DFT results

crystal	symmetry	system	method	remark	result	observed
orthorhombic Mn4Sn3(1 0 1) slab	Pnma	slab: large	RPBE	-	hydrogen adsorption energy calculated with the RPBE functional -0.60 eV; sulfur adsorption energy calculated with the RPBE functional -1.83 eV; RPBE adsorption energy of H relative to that of S 1.23 eV	-
hexagonal Re7CN2	P-6m2	-	r²SCAN	-	ρ 18.15 g/cm3; energy relative to the most stable decomposition products 61 meV per atom; atomisation energy per atom 7.03 eV atom⁻¹; N(EF) 0.62 per eV per atom	-
orthorhombic Hf9AlSi4	Fmmm	-	r²SCAN	-	ΔHf -0.71 eV atom⁻¹	-
trigonal Ba3HgNb2O9(0001) slab	P-3m1	-	r²SCAN	-	surface energy per unit area 0.91 J/m^2	-
Ba2CeCdO5	Ima2	-	r²SCAN	-	mean atomic volume 18.4 Å³ per atom	-
orthorhombic CuGa2TaN4	Pmn21	H_i	the study of a defect (r²SCAN, against HSE06's band edges)	-	energy of formation of the defect with the Fermi energy at the gap centre, in the growth limit that favours it 1.02 eV	-
triclinic GdAg14Cd6GaSn6Te14Se14	P1	-	r²SCAN+rVV10	the magnetic order is undecided	site magnetic moment (max.) 6.98 μ_B; μ_0M_s 0.05 T; lowest energy among non-FM spin configurations, referenced to FM 0.0 meV per magnetic atom	-
orthorhombic Mn2B	-	-	r²SCAN	-	shear elastic modulus 181 GPa; elastic modulus (E) 428 GPa	-
Li2GdSiN3	C2/m	(11-1) surface	r²SCAN+rVV10	-	ionization energy 2.22 eV	-
trigonal Sc4Ta2C5	P-3m1	-	r²SCAN	the magnetic order is undecided	net magnetization 0.02 μB/atom	-
trigonal Y3O3BrF2	P-3m1	-	r²SCAN+rVV10	-	computed band gap 2.84 eV	-
rhombohedral NaLu6Pt7(3-2-12) slab	R-3	-	r²SCAN	-	surface energy per unit area 1.23 J/m^2	-
monoclinic Na2Cu(SO4)2(1 0 -1) slab	C2/m	-	r²SCAN+U+rVV10	-	surface energy per unit area 0.40 J/m^2	-
Tm3Mg2Ni6	Im-3m	-	a learned potential, on a structure that the potential relaxed and DFT didn't	-	volume of the MLFF-optimized structure without DFT optimization 16.35 Å³ per atom; MLIP formation energy (MLIP-relaxed structure, no DFT relaxation) -0.339 eV atom⁻¹; energy relative to competing phases from a machine-learning potential, on a geometry optimized with the potential but not with DFT 45 meV per atom	-
tetragonal LaAuO	P4/nmm	-	r²SCAN	-	ρ 9.42 g/cm3; energy relative to the most stable decomposition products -14 meV per atom; atomisation energy per atom 5.80 eV atom⁻¹	-
tetragonal BaGa2Si4Te12	I422	-	GGA-PBEsol	-	ΔHf -0.27 eV atom⁻¹	-
monoclinic Sc2S3	P21/m	-	r²SCAN+rVV10	-	ρ 2.92 g/cm3; atomisation energy per atom 5.70 eV atom⁻¹	Sc2S3 (Fddd): density 2.89 g/cm³ (pycnometer), cohesive energy 5.71 eV per atom (heats of formation)
monoclinic Tl2WO6(3 0 -1) slab	P21/c	-	r²SCAN	-	surface energy per unit area 0.82 J/m^2	-
(As4S5)(S8)3	P1	P on S's site	the study of a defect (r²SCAN+rVV10, along one configuration coordinate)	-	defect emission linewidth (FWHM) at T = 300 K 0.29 eV; defect electron-phonon coupling strength (Huang-Rhys S) 7.0	-
cubic Nb3Cr3N	Fd-3m	-	r²SCAN	-	mean atomic volume 13.4 Å³ per atom	-
monoclinic Ga2TaSbO8	C2/c	-	HSE	-	computed band gap 4.81 eV	-
rhombohedral Li2SbAsO6	R3	-	G0W0 from r²SCAN (with r²SCAN's spin-orbit coupling added)	-	computed min. direct gap (G0W0, incl. SOC) 6.40 eV; computed minimum direct gap minus fundamental gap from G0W0 with spin-orbit coupling 0.21 eV	-
tetragonal LaNi2Si2O	I4/mmm	-	r²SCAN	-	shear elastic modulus 62 GPa; elastic modulus (E) 164 GPa	-
CsBa2AgHg2Te2Se2F2	Cm	(110) surface	r²SCAN	-	surface energy per unit area 0.34 J/m^2	-
orthorhombic SrCa2Sn2O7	Cmc21	-	r²SCAN+rVV10	-	shear elastic modulus 70 GPa; elastic modulus (E) 182 GPa	-
Hf5As4	P-3m1	(01-12) surface	r²SCAN	-	surface energy per unit area 1.23 J/m^2	-
Ti4Ge2C3	R-3m	-	r²SCAN	-	K0 183 GPa	-
tetragonal SrNi7Si3	P4/nmm	-	r²SCAN	-	net magnetization 0.00 μB/atom	-
Ra3Ge2Po6	R-3c	-	r²SCAN	-	ρ 7.02 g/cm3; energy relative to the most stable decomposition products 28 meV per atom; atomisation energy per atom 3.24 eV atom⁻¹	-
orthorhombic SnS	Pnma	pH: 7	a Pourbaix diagram (r²SCAN+rVV10, with tabulated energies of ions and oxides)	-	energy above the Pourbaix hull at pH = 7 and E = 1.23 V 5.39 eV atom⁻¹; atomic fraction lost to dissolution or gas evolution at pH 7 and 1.23 V (excluding O and H) 50 %; Pilling–Bedworth ratio for the O-containing solids formed at pH 7 and 1.23 V 0.7	-
monoclinic CuZrO3	P21/c	-	r²SCAN+U+rVV10	-	K0 186 GPa	-
tetragonal Co2Ni3P3	I-4m2	-	r²SCAN	-	ΔHf -0.48 eV atom⁻¹	-